Computed values

[PBEsol+D3] orthorhombic MgGeN₂, (001) biaxial strain, ε = -0.75%: computed energy gap = 2.81 eV; vs lab value: MgGeN2 (Pna21): band gap = 4.28 eV (film, optical transmittance)